Simulation summary

- VTcBr2Cl4 [C2, monoclinic]: r²SCAN mean atomic volume 25.6 Å³ per atom
- YMgPt4B4 [C2]: r²SCAN mean atomic volume 14.0 Å³ per atom
- Tm2BeSiO6 [P21/c, monoclinic]: GGA-PBE mean atomic volume 9.4 Å³ per atom
- Fe3Al2Si3 [P-1, triclinic]: r2SCAN+rVV10 mean atomic volume 11.9 Å³ per atom [experimental value: volume = 12.54 Å³/atom (293 K, diffraction)]
- TaMnGe [P-62m, hexagonal]: GGA-PBE mean atomic volume 14.7 Å³ per atom
- CsCaBi [Pnma, orthorhombic]: r²SCAN mean atomic volume 42.0 Å³ per atom
- K2Pd3S6 [C2/m, monoclinic]: r2SCAN+rVV10 mean atomic volume 21.3 Å³ per atom
- SrFeN2 [I-42d]: r²SCAN mean atomic volume 13.7 Å³ per atom
- Bi2O3 [Cm, monoclinic]: r2SCAN+rVV10 mean atomic volume 18.3 Å³ per atom [experimental value: Bi2O3 (P-421c): volume = 16.88 Å³/atom (diffraction)]
- MnMo2O7 [P-6m2]: r²SCAN mean atomic volume 21.5 Å³ per atom
- Ca3Y5Ni4Si8 [Pm]: r²SCAN mean atomic volume 19.2 Å³ per atom
- AgSnF6 [P-1, triclinic]: r²SCAN mean atomic volume 14.5 Å³ per atom [experimental value: volume = 14.73 Å³/atom (diffraction)]
- Mg2SiO4 [Fd-3m]: GGA-PBE mean atomic volume 9.7 Å³ per atom [experimental value: volume = 9.36 Å³/atom (diffraction)]
- Lu2NiOs3 [P63/mmc, hexagonal]: GGA-PBE mean atomic volume 17.0 Å³ per atom
- Cs3P7 [P41, tetragonal]: HSE mean atomic volume 35.9 Å³ per atom
- KAgF4 [I4/mcm, tetragonal]: r2SCAN+rVV10 mean atomic volume 15.9 Å³ per atom [experimental value: volume = 16.46 Å³/atom (diffraction)]
- BaPtAs2 [Cmcm, orthorhombic]: r2SCAN+rVV10 mean atomic volume 24.8 Å³ per atom
- YNi2O6 [P-31m, trigonal]: r²SCAN mean atomic volume 10.8 Å³ per atom
- FrCs2AgAt4 [I-4m2, tetragonal]: r2SCAN+rVV10 mean atomic volume 47.3 Å³ per atom
- AgGaSiSe4 [Pc, monoclinic]: r2SCAN+rVV10 mean atomic volume 24.1 Å³ per atom
- Si7O5(BO3)6 [P1, triclinic]: r²SCAN mean atomic volume 16.4 Å³ per atom
- Cs2SrCaBr6 [C2/m, monoclinic]: optB86b-vdW mean atomic volume 36.5 Å³ per atom
- Sr2ZnWO6 [I4/m, tetragonal]: HSEsol mean atomic volume 12.2 Å³ per atom [experimental value: Sr2ZnWO6 (Fm-3m): volume = 12.59 Å³/atom (diffraction)]
- RbMnFeS3 [C2221]: r2SCAN+rVV10 mean atomic volume 23.9 Å³ per atom